DFT results

AlAs2Ga2InN2 (space group P3m1) (SL with (m, n) = (1, 1)) was studied in PET-OMat-S (machine-learned potential), where its bulk modulus B equals 76 GPa.
Within MACE-MPA-0 (machine-learned potential), B6Fe4NiPt (space group C2/m) (SL with (m, n) = (2, 2)) is found to have a bulk modulus B of 247 GPa.
Within PET-OMat-S (machine-learned potential), MgVP2 (space group P63/mmc) is found to have a bulk modulus B of 97 GPa.
In the lab, FeCoNi (alloy, Fm-3m) shows a bulk modulus of 177 GPa (from single-crystal sound velocities). FeCoNi (space group Pmm2) (1 + 1 superlattice) was studied in PET-OMat-S (machine-learned potential), where its bulk modulus B equals 125 GPa.
AlInN2Ti4 (space group P-6m2) (SL with (m, n) = (1, 1)) was studied in PET-MAD-S 1.6 (machine-learned potential), where its bulk modulus B equals 138 GPa.
Within PET-OMat-S (machine-learned potential), Co2CuNi2Pd (space group P3m1) (SL with (m, n) = (1, 1)) is found to have a bulk modulus B of 176 GPa.
Al2Na6Zn (space group C2/m) was studied in SevenNet-l3i5 (machine-learned potential), where its bulk modulus B equals 18 GPa.
Within PET-OMAD-S+D3(BJ) (machine-learned potential), Al2Ga2PAs2Sb (space group Amm2) (1 + 1 superlattice) is found to have a bulk modulus B of 68 GPa.
Within PET-MAD-S 1.6 (machine-learned potential), AgBi2Cs4Li (space group C2/m) (SL with (m, n) = (1, 1)) is found to have a bulk modulus B of 12 GPa.
Within PET-OMAD-S (machine-learned potential), BSi2Ta3Ti3 (space group P31m) (SL with (m, n) = (2, 2)) is found to have a bulk modulus B of 174 GPa.
Within PET-OMAD-S (machine-learned potential), Ge4LaSr (space group P6/mmm) (SL with (m, n) = (1, 1)) is found to have a bulk modulus B of 53 GPa.
Within MACE-MPA-0 (machine-learned potential), CoTa2W (space group Fm-3m) is found to have a bulk modulus B of 250 GPa.
Within PET-OMat-S (machine-learned potential), HfZrAlAsTe2 (space group P-4m2) (2 + 2 superlattice) is found to have a bulk modulus B of 84 GPa.
Sc2TaNbO8 (space group Cmmm) (1 + 1 superlattice) was studied in SevenNet-l3i5+D3(BJ) (machine-learned potential), where its bulk modulus B equals 199 GPa.
AuAgInSn (space group Pmm2) (1 + 1 superlattice) was studied in MACE-MPA-0 (machine-learned potential) (remark: doubtful: it relaxed to a cell whose proportions differ from the given one's by over 8%), where its bulk modulus B equals 45 GPa.
Within PET-MAD-S 1.6+D3(BJ) (machine-learned potential), I2SSb2Te (space group Pmn2_1) is found to have a bulk modulus B of 20 GPa.